First-principles data

Ca3Cl8In2 [R-3m] by a hybrid's calculation of manganese's light (HSE06 ΔSCF on r²SCAN+U's structure, scaled to measurement) => Mn²⁺ emission energy 1.987 eV